Calculated properties

PBE+U run on MnCuCs₂F₆ (No. 160) finished: largest spin moment on one atom = 4.660 μB
DFT (PBEsol) run on InSbNi₂O₆ (No. 146), -2% equibiaxial strain in (0001) finished: largest spin moment on one atom = 1.369 μB, energy relative to the unstrained cell = 7.799 meV/atom, mean in-plane stress, positive in tension = -5.751 GPa; vs experiment: unstrained InSbNi2O6 (trigonal corundum-related Ni3TeO6 type, R3): ordered moment 1.89 μB (for Ni, 1.7 K, neutron powder diffraction)
PBE+D3(BJ) run on PrBiSe2Cl2 (P4mm), on the lattice of PrBiTe2Cl2 finished: largest spin moment on one atom = 1.928 μB
PW91 run on CuGd₂O₄ (No. 139) finished: largest spin moment on one atom = 6.886 μB
SCAN run on β-V₂Mn₂O₇, +3% equibiaxial strain in (100) finished: largest spin moment on one atom = 4.284 μB; vs experiment: unstrained V2Mn2O7 (alpha, triclinic, P-1): ordered moment 5.19 μB (single crystal, for Mn, 4 K, single-crystal neutron diffraction refinement)
DFT (PBEsol) run on MnCdTe₂ (No. 122) (remark: not the ground state) finished: largest spin moment on one atom = 4.226 μB
DFT (r2SCAN) run on MnCaF₄ (No. 140), ε_biax = +2.4% in the (001) plane, all other strains zero finished: largest spin moment on one atom = 4.212 μB
rSCAN run on Al₂FeO₄ (No. 227), [110] axis strained uniaxially by +2% finished: largest spin moment on one atom = 3.580 μB